First-principles data

When montroydite (HgO) (space group Pnma) is calculated with PBE0, the computed smallest direct gap is 3.477 eV.
We ran DFT-PBE on Ba4OBr6 (space group P63mc, #186) (-0.75% axial strain in the [0001] direction) and found that its computed smallest direct gap is 4.238 eV.
We ran GW (G0W0@PBE) on ordered W0.5Mo0.5Se2 (space group P-6m2, #187) (remark: doubtful) and found that its computed smallest direct gap is 1.742 eV. Measurements on W0.5Mo0.5Se2 (alloy, P63/mmc) find a smallest direct gap of 1.6 eV (80 K, reflectance).
We ran DFT (LDA) on GaAlSb2 (space group Cm) (+0.8% biaxial strain in the (001) plane) and found that its computed smallest direct gap is 0.220 eV.
When zirconium(IV) selenide (space group P-3m1, #164) is calculated with DFT-HSE06 (remark: doubtful: the step to a band edge, which was taken from another method's bands, may not hold here), the computed smallest direct gap is 1.683 eV. Experimentally, it has a smallest direct gap of 1.61 eV.
We ran DFT-r2SCAN on sodium lanthanum titanate (space group Cmmm, #65) and found that its computed smallest direct gap is 2.434 eV.
When MoSeTe (space group P-6m2, #187) (ε_biax = -4.5% in the (0001) plane, all other strains zero) is calculated with LDA (VWN) (remark: doubtful: the gap is so narrow that the bands may be crossed or inverted), the computed smallest direct gap is 0.738 eV.
We ran HSE06@PBE on AlBN2 (space group P-62m, #189) (at p = 4 GPa) and found that its computed smallest direct gap is 3.578 eV.
When demicheleite-(Br) (bismuth thiobromide) (+3.6% strain along [010], no Poisson relaxation) is calculated with HSE06@PBE, the computed smallest direct gap is 2.696 eV. Measurements on BiSBr (Pnma) find a smallest direct gap of 1.97 eV (nanostructure, diffuse reflectance).
We ran DFT-PBEsol on Ga2AlN3 (space group P3m1, #156) (+1.6% axial strain in the [0001] direction) and found that its computed smallest direct gap is 2.172 eV. In the lab, Ga2AlN3 (alloy, P63mc) shows a band gap of 4.09 eV (film, photoluminescence peak).
When cadmium metaarsenate (space group P-31m, #162) (ε_biax = +3% in the (0001) plane, all other strains zero) is calculated with HSE06+D3(BJ), the computed smallest direct gap is 3.498 eV.
We ran DFT-PBEsol on ordered Mg0.5Zn0.5O (space group P3m1, #156) (-1% axial strain in the [0001] direction) and found that its computed smallest direct gap is 1.556 eV. Measurements on Mg0.5Zn0.5O (alloy, P63mc) find a band gap of 4.5 eV (film).
When Ge2Si (space group Cmcm, #63) is calculated with DFT-PBE (remark: doubtful: the gap is so narrow that the bands may be crossed or inverted), the computed smallest direct gap is 0.062 eV.
We ran DFT-HSE06 on PbTi2SiO6 (space group P4mm, #99) (in the unit cell of PbTi2GeO6) and found that its computed smallest direct gap is 1.872 eV.
We ran HSEsol on GeSiN2O (space group P21, #4) (+2.25% isotropic strain within the (100) plane) and found that its computed smallest direct gap is 4.823 eV.
We ran DFT-PBEsol on ordered Sn0.5Si0.5O2 (space group R-3m, #166) (in the unit cell of GeSiO4) and found that its computed smallest direct gap is 4.410 eV.